compound, symmetry, system, theory, remark, result, lab value
Ta2W3Mo2, Fmm2, -, WC, -, density of states within about 0.4 eV of the Fermi energy 0.517 states/eV per atom, -
δ-molybdenum mononitride, "P63mc, no. 186", -, rev-vdW-DF2, -, density of states within about 0.4 eV of the Fermi energy 0.408 states/eV per atom, -
trigonal TiSnTe4, "P3m1, no. 156", "Al_Sn center, 1 out of 4", rev-vdW-DF2, -, density of states within about 0.4 eV of the Fermi energy 0.551 states/eV per atom, -
TaNb7N8, Fmm2, -, DFT (PBEsol), -, density of states within about 0.4 eV of the Fermi energy 0.120 states/eV per atom, -
trigonal Nb2W2S5Se3, "P3m1, no. 156", "V_Se (q = 0) center (site 1 of 3), 36 atoms/cell", DFT-LDA, doubtful, density of states within about 0.4 eV of the Fermi energy 0.338 states/eV per atom, -
Ge3C2, Cm, -, DFT (PBE), -, density of states within about 0.4 eV of the Fermi energy 0.203 states/eV per atom, -
tetragonal RuNiSi2, "P4/mmm, no. 123", -, revTPSS, -, density of states within about 0.4 eV of the Fermi energy 0.360 states/eV per atom, -
monoclinic ordered Ta0.375Nb0.625N, "Pm, no. 6", -, DFT (PBE), -, density of states within about 0.4 eV of the Fermi energy 0.186 states/eV per atom, -
cubic AuLiZn2, "Fm-3m, no. 225", -, PBE+D3(BJ), -, density of states within about 0.4 eV of the Fermi energy 0.270 states/eV per atom, -
tetragonal Ti2TaNbRu4, "P4/mmm, no. 123", "Hf_Ta center, 1 out of 4", r²SCAN+SOC, doubtful, density of states within about 0.4 eV of the Fermi energy 0.650 states/eV per atom, -
orthorhombic TaMo, "Cmmm, no. 65", "Nb_Mo center, 25% Nb doping", revPBE, -, density of states within about 0.4 eV of the Fermi energy 0.872 states/eV per atom, -
CsCl-type LiHg, Pm-3m, "Zr substituting for Li, 1 in 16", DFT (PBEsol), -, density of states within about 0.4 eV of the Fermi energy 0.382 states/eV per atom, -
orthorhombic CoNiSi4, "Imma, no. 74", "V_Si (q = 0) center (next to 1 Co and 3 Ni), 24 atoms/cell", DFT-LDA, -, density of states within about 0.4 eV of the Fermi energy 0.332 states/eV per atom, -
hexagonal aluminum diboride, "P6/mmm, no. 191", -, DFT (PBEsol), doubtful, density of states within about 0.4 eV of the Fermi energy 0.108 states/eV per atom, -
cubic palladium, "Fm-3m, no. 225", -, PW91, doubtful, density of states within about 0.4 eV of the Fermi energy 1.655 states/eV per atom, -
trigonal Sn3CGe2, "P3m1, no. 156", "Ge_C (q = 0) center, 24 atoms/cell", r2SCAN meta-GGA, -, density of states within about 0.4 eV of the Fermi energy 0.115 states/eV per atom, -
tetragonal PdGa5, "I4/mcm, no. 140", "Ni_Pd center, 1 out of 4", DFT (PBEsol), doubtful, density of states within about 0.4 eV of the Fermi energy 0.244 states/eV per atom, -
SnGe2, P3m1, -, DFT (PBEsol), -, density of states within about 0.4 eV of the Fermi energy 0.088 states/eV per atom, -
AlB2-type manganese diboride, "P6/mmm, no. 191", -, DFT (PBEsol), -, density of states within about 0.4 eV of the Fermi energy 0.270 states/eV per atom; largest on-site spin moment 2.178 μ_B, "ordered moment 2.6 μB (powder, for Mn, neutron diffraction)"
CaCu5-type lanthanum pentanickel, "P6/mmm, no. 191", "Ba_La center, 25% Ba doping", DFT (PBE), -, density of states within about 0.4 eV of the Fermi energy 1.152 states/eV per atom; DOS spin polarization near EF -37.75 %; M_tot per cell 6.227 μ_B; largest on-site spin moment 0.378 μ_B, -
rhombohedral ordered Zr0.2Ti0.8N, "R-3m, no. 166", -, DFT-LDA, -, density of states within about 0.4 eV of the Fermi energy 0.396 states/eV per atom, -
orthorhombic CrWCN, "Pmm2, no. 25", "vanadium incorporated on the Cr sublattice, 25% V doping", r2SCAN meta-GGA, -, density of states within about 0.4 eV of the Fermi energy 0.348 states/eV per atom, -
monoclinic PtPdSi2, "P21/m, no. 11", "Pd_i (q = 0) center, 32-atom supercell, -3% in-plane biaxial strain, (010)-oriented in the ordered crystal's frame", DFT (PBEsol), -, density of states within about 0.4 eV of the Fermi energy 0.221 states/eV per atom, -
monoclinic Hf2TiNiSi8, "Pm, no. 6", "Hf_i (q = 0) center, 24 atoms/cell", DFT (PBE), -, density of states within about 0.4 eV of the Fermi energy 0.385 states/eV per atom, -